Within r²SCAN+SOC, stannite-type HgCu₂GeS₄ (+1% biaxial strain parallel to (110), zero out-of-plane strain) is found to have a calculated energy band gap of 0.24 eV. In the lab, unstrained HgCu2GeS4 (high-temperature orthorhombic, Pmn21) shows a band gap of 1.6 eV.
cubic Sn₃P₄ (space group No. 215) was studied in MGGAC, where its calculated energy band gap equals 1.57 eV.
Within optB86b-vdW, rhombohedral ordered SrTe₀.₂₅Se₀.₇₅ (space group No. 166) is found to have a calculated energy band gap of 1.76 eV.
Sr4GeS5 (space group I4) (at 4 GPa) was studied in r²SCAN+rVV10, where its calculated energy band gap equals 2.36 eV.
Within DFT-HSE06, rhombohedral BiNa₂KBr₆ (space group No. 146) is found to have a calculated energy band gap of 4.52 eV.
cubic NiIr (space group No. 221) was studied in HSE12, where its calculated energy band gap equals 0.00 eV.
cubic Cu₃As (space group No. 221) was studied in SOGGA11, where its calculated energy band gap equals 0.64 eV.
monoclinic TaRbSI₄ (space group No. 5) (constrained to the RbTaSBr₄ lattice) was studied in rVV10, where its calculated energy band gap equals 0.64 eV.
Within RS-DDH, monoclinic CuKH₂ (space group No. 12) (uniaxial strain ∥ [001]: +1%) is found to have a calculated energy band gap of 2.91 eV.
Within MS0, orthorhombic Al₄AuRhY₂ (space group No. 38) is found to have a calculated energy band gap of 0.00 eV.
Within DFT (LDA), wurtzite CdS is found to have a calculated energy band gap of 0.88 eV. Experiment gives it a band gap of 2.42 eV.
Within HSE12, tetragonal PtOsCaSi₂ (space group No. 119) is found to have a calculated energy band gap of 0.00 eV.
monoclinic HgAg₂GeSSe₃ (space group No. 8) (+1% biaxial strain parallel to (001), zero out-of-plane strain) was studied in HSE12s, where its calculated energy band gap equals 0.81 eV.
Within DD-RSH-CAM, trigonal Zn₅MgS₃Se₃ (space group No. 156) (+2.4% biaxial strain parallel to (0001), zero out-of-plane strain) is found to have a calculated energy band gap of 3.27 eV.
monoclinic I₂BrF (space group No. 12) was studied in PBEsol+D3 (remark: doubtful: it relaxed to a cell whose proportions differ from the given one's by over 8%), where its calculated energy band gap equals 0.23 eV.
Within MGGAC, hexagonal InS (space group No. 187) is found to have a calculated energy band gap of 1.90 eV. As measured, InS (orthorhombic, Pnnm) has a band gap of 2.07 eV (4.2 K).
monoclinic W₂NbS₄Te₂ (space group No. 8) was studied in r²SCAN+rVV10, where its calculated energy band gap equals 0.00 eV.
rhombohedral MgCN₂ (space group No. 166) (-0.5% biaxial strain parallel to (112̄0)) was studied in HSE12s, where its calculated energy band gap equals 5.25 eV.
tetragonal HgLiKSe₂ (space group No. 119) was studied in DFT-HSE06, where its calculated energy band gap equals 1.46 eV.
Sn4MgS5 (space group R-3m) (on the lattice of Pb4MgS5) was studied in N12, where its calculated energy band gap equals 0.00 eV.
tetragonal Ga₂CoNb (space group No. 123) (constrained to the VCoGa₂ lattice) was studied in WC, where its calculated energy band gap equals 0.00 eV.
Within DFT-r2SCAN, orthorhombic Cu₅Mg (space group No. 65) (constrained to the MgNi₅ lattice) is found to have a calculated energy band gap of 0.00 eV.
Within DFT-PBEsol, monoclinic ZrYBa₂O₆ (space group No. 12) (-2.4% biaxial strain parallel to (001)) is found to have a calculated energy band gap of 0.00 eV.
Within DFT-HSE06, orthorhombic CuIrWV (space group No. 47) is found to have a calculated energy band gap of 0.00 eV.
Zr2InAl (space group P4/mmm) was studied in SG4, where its calculated energy band gap equals 0.00 eV.
Within HSEsol+SOC, Co2AlGe2 (space group P-3m1) is found to have a calculated energy band gap of 0.00 eV.
trigonal Al₄In₂P₃As₃ (space group No. 156) was studied in r²SCANh, where its calculated energy band gap equals 2.18 eV.
fluorite ThO₂ (uniaxial strain ∥ [111]: -1.5%) was studied in RS-DDH, where its calculated energy band gap equals 6.56 eV. Measurements on unstrained ThO2 (fluorite (cubic), Fm-3m) find a band gap of 5.4 eV (single crystal, spectroscopic ellipsometry).
Within DFT-r2SCAN, orthorhombic Al₃Mo₂Mn (space group No. 65) (remark: not the ground state) is found to have a calculated energy band gap of 0.00 eV.
orthorhombic FeMnNb₄Ta₄ (space group No. 65) was studied in DFT-PBEsol (remark: doubtful: it relaxed to a cell whose proportions differ from the given one's by over 8%), where its calculated energy band gap equals 0.00 eV.
monoclinic Li₃PSSe₃ (space group No. 8) was studied in DFT-PBEsol, where its calculated energy band gap equals 2.02 eV.
Within DFT-PBEsol, tetragonal Ru₂CaSb₂ (space group No. 139) (constrained to the LaRu₂Sb₂ lattice) is found to have a calculated energy band gap of 0.00 eV.